DFT results

Calculations on Ba2PtCu (R3m) with DFT-LDA yield a volume of 33.3 Å³ per atom.

With PET-MAD-S 1.6 (machine-learned potential), we obtain for Si5Ge3C2 (Cm) (at 9 GPa) a volume of 15.3 Å³ per atom.

With r²SCAN, we obtain for URhSn$_{5}$ (P4/mmm) a volume of 23.7 Å³ per atom.

Calculations on Co$_{3}$Si (Pmmn) with GGA-PBEsol yield a volume of 10.3 Å³ per atom.

Calculations on HfZr2Pt4Ge4 (Immm) with HISS yield a volume of 16.9 Å³ per atom.

Calculations on ScV$_{2}$Ga$_{4}$ (I4/mmm) (under 8 GPa pressure) with GGA-PBEsol yield a volume of 14.3 Å³ per atom.

Calculations on Zr$_{4}$In$_{2}$AlGa (Cmmm) (ε$_{biax}$ = -1% in the (001) plane) with r²SCAN yield a volume of 20.2 Å³ per atom.

Calculations on MgCdPbHgSe$_{4}$ (I-4) (under 6 GPa pressure) with HSE yield a volume of 27.8 Å³ per atom.

With optB88-vdW, we obtain for Ti$_{2}$RuNiBi$_{2}$ (I-42d) a volume of 20.0 Å³ per atom.

Calculations on ReHf2S3Se3 (Cm) with HSE06+D3(BJ) yield a volume of 20.4 Å³ per atom.

Calculations on CH$_{3}$N$_{3}$O$_{2}$S (P-1) (under 0.5 GPa pressure) with r2SCAN+D3(BJ) yield a volume of 10.7 Å³ per atom. Experiment gives CH3N3O2S (P-1) at ambient pressure a volume of 11.45 Å³/atom (120 K, diffraction).

Calculations on Ga$_{4}$Al$_{2}$N$_{5}$P (Cm) (under 4 GPa pressure) with SevenNet-l3i5 (machine-learned potential) yield a volume of 12.2 Å³ per atom.

Calculations on Hf$_{2}$ScN (P6$_{3}$/mmc) (ε$_{biax}$ = +3% in the (10-10) plane) with r²SCAN yield a volume of 18.4 Å³ per atom.

With r²SCAN, we obtain for Sr$_{2}$Zn$_{2}$As$_{3}$ (C2/m) (ε$_{biax}$ = -1.2% in the (001) plane) a volume of 23.6 Å³ per atom. Experiment gives unstrained Sr2Zn2As3 (C2/m) a volume of 23.86 Å³/atom (173 K, diffraction).

With GGA-PBEsol, we obtain for MgLuPd4In2 (R-3m) (+0.75% uniaxial strain along [0001]) a volume of 17.3 Å³ per atom.

Calculations on Pb$_{4}$HgS$_{3}$Se$_{2}$ (I4mm) with GGA-PBEsol yield a volume of 25.7 Å³ per atom.

With MACE-MPA-0 (machine-learned potential), we obtain for ZrTaSiGe (Pmmm) a volume of 17.5 Å³ per atom.

Calculations on Zn2Ge2PAs3 (P1) (+1% uniaxial strain along [100]) with r²SCAN yield a volume of 22.1 Å³ per atom.

Calculations on β-acetonitrile (C$_{2}$H$_{3}$N) (Cmc2$_{1}$) (under 1 GPa pressure) with r2SCAN+D4 yield a volume of 9.0 Å³ per atom. When C2H3N (Cmc21) at ambient pressure is measured, the volume is 10.74 Å³/atom (206 K, diffraction).

Calculations on HfOI$_{2}$ (R3m) (under 1.5 GPa pressure) with DFT-LDA yield a volume of 21.9 Å³ per atom.

Calculations on K$_{2}$CaI$_{4}$ (I4/mmm) with PET-MAD-S 1.6+D3(BJ) (machine-learned potential) yield a volume of 45.9 Å³ per atom.

With GGA-PBEsol, we obtain for Fe$_{2}$AlS$_{2}$ (I4/mmm) a volume of 15.2 Å³ per atom.

With PET-OMat-S (machine-learned potential), we obtain for Ti$_{4}$WC$_{2}$N$_{3}$ (R3m) a volume of 10.0 Å³ per atom.

With PET-OMat-S (machine-learned potential), we obtain for LiCaFeO3 (C2) a volume of 11.4 Å³ per atom.

With rVV10, we obtain for C$_{14}$H$_{10}$N$_{2}$ (P2$_{1}$/c) (under 0.5 GPa pressure) a volume of 8.7 Å³ per atom. Measurements on C14H10N2 (P21/c) at ambient pressure find a volume of 9.51 Å³/atom (296 K, diffraction).

Calculations on ZrTa$_{2}$Fe$_{3}$ (P4/mmm) (ISPIN = 1) with GGA-PBEsol yield a volume of 14.3 Å³ per atom.

Calculations on ZrTiTa$_{2}$V$_{4}$Ge$_{4}$ (Pmm2) with GGA-PBEsol yield a volume of 15.2 Å³ per atom.

Calculations on ScRhGe (P-62m) (uniaxial strain ∥ [11-20]: +1.6%) with GGA-PBEsol yield a volume of 16.2 Å³ per atom.

Calculations on Sc$_{3}$InAlN$_{5}$ (R3m) with GGA-PBEsol yield a volume of 10.9 Å³ per atom.

Calculations on Pt$_{2}$PdCo$_{3}$ (P3m1) with GGA-PBEsol yield a volume of 13.0 Å³ per atom.

Calculations on Cr$_{2}$NiCu (P4/mmm) with r²SCAN yield a volume of 12.0 Å³ per atom.

Calculations on YHf$_{2}$Al$_{4}$ (I4/mmm) (ε$_{biax}$ = -0.8% in the (001) plane) with r²SCAN yield a volume of 19.9 Å³ per atom.